## Cu$_2$SrO$_3$ in No. 65, -1.2% isotropic strain within the (010) plane
DFT-r2SCAN results
lattice parameter a: 3.885 Å
cell parameter along the b axis: 11.60 Å
lattice constant c: 3.472 Å
density ρ: 5.575 g/cc
average nearest-neighbor distance: 2.023 Å
smallest first-neighbour distance of strontium: 2.605 Å
experimental value: Cu2SrO3 (Cmmm): a = 3.931, b = 11.563, c = 3.493 Å (powder, diffraction, on the paper's own axes)

## SnHf6Ge7 in C2/m
DFT-PBEsol results
average Hf-site bond length (4 nearest neighbors): 2.813 Å

## MnZnPI in Cm
DFT-PBE results
volume: 26.5 Å³ per atom

## MoWS$_2$Te$_2$ in No. 187, +1.6% isotropic strain within the (0001) plane
DFT (LDA) results
volume: 20.8 Å³ per atom

## Sn$_3$ZrHfS$_5$Se$_5$ in No. 156
PBE+D3(BJ) results
ΔH$_f$: -0.89 eV per atom

## NbCuO$_3$ in No. 161
DFT-PBE results
remark: doubtful
electron band mass: 1.30 m0

## ScBiAl2O6 in R3, +3% biaxial strain in the (0001) plane
SevenNet-l3i5 (machine-learned potential) results
volume: 11.1 Å³ per atom

## CoMgTe$_2$ in No. 115
DFT-PBEsol results
remark: not the ground state
ΔH$_f$: -0.15 eV per atom

## MnS$_2$ (manganese disulfide) in No. 227, opposite spins on successive (001) layers
r2SCAN+rVV10 results
remark: doubtful: it includes the strain energy of another functional's geometry
energy relative to the FM-initialized state: 50.19 meV per Mn atom

## SnCdCl$_6$, freestanding sheet
MACE-MPA-0 (machine-learned potential) results
remark: without LO-TO splitting
top zone-centre optical mode: 291 cm⁻¹

## AlNiTiCo in No. 47
PET-OMat-S (machine-learned potential) results
remark: without LO-TO splitting
top zone-centre optical mode: 338 cm⁻¹

## WIn$_6$O$_{12}$ in No. 148, (0001) biaxial strain, ε$_∥$ = +1.5%, ε$_⊥$ = 0
HSE06@PBE results
computed E$_g$: 3.44 eV

## MnCrO$_4$ in No. 65, uniaxial strain ε = -1.5% along [100]
DFT-PBEsol results
longest O–neighbour distance in the first coordination sphere: 1.891 Å
avg. transverse strain ε$_T$: 0.254 %

## Ba2HfTiO6 in P4/mmm, at 8 GPa
PET-OMat-S (machine-learned potential) results
volume: 13.3 Å³ per atom

## AuPdSn2 in P-3m1
r2SCAN+rVV10 results
density of electronic states g(E) within roughly 0.2 eV on either side of the Fermi level: 0.333 states/eV per atom
⟨v$_F$⟩: 10.35 10⁵ m/s

## L12 Fe$_3$Pd in No. 221, ferromagnetic order
DFT-PBE results
magnetic moment: 2.12 Bohr magnetons per atom

## InGaPSb in P3m1, -1.6% biaxial strain in the (0001) plane
DFT-PBE results
density of electronic states g(E) within roughly 0.2 eV on either side of the Fermi level: 0.201 states/eV per atom
⟨v$_F$⟩: 3.543 10⁵ m/s
energy difference ΔE with respect to the unstrained lattice: 4.427 meV per atom
half-trace of the in-plane stress tensor (compression negative): -1.478 GPa

## FeMgO$_3$ in No. 148, uniaxial strain ε = -1% along [0001]
DFT-PBEsol results
volume: 9.4 Å³ per atom

## AlP (aluminum phosphide) in No. 186, under 10 GPa
GFN1-xTB (tight binding) results
volume: 19.3 Å³ per atom

## ordered W$_{0.125}$Mo$_{0.875}$N in No. 156
MACE-MPA-0 (machine-learned potential) results
volume: 9.9 Å³ per atom

## W$_2$TaN$_3$ in No. 187, uniaxial ε_[0001] = +2%, ε$_⊥$ = 0
DFT-r2SCAN results
density of electronic states g(E) within roughly 0.4 eV on either side of the Fermi level: 0.383 states/eV per atom

## otavite (CdCO3) in R-3c, +1.5% biaxial strain in the (0001) plane
DFT-PBEsol results
ε(0): 10.2

## Mg$_6$As$_3$Bi in No. 166
DFT-PBEsol results
lattice parameter a: 9.150 Å
lattice constant c: 10.29 Å
density ρ: 3.869 g/cc
average nearest-neighbor distance: 2.680 Å
smallest first-neighbour distance of bismuth: 2.914 Å
longest Bi–neighbour distance in the first coordination sphere: 2.914 Å

## AgScSTe in No. 25
DFT-PBEsol results
frequency of the lowest Γ-point optical mode (negative values denote imaginary frequencies): 65.58 cm⁻¹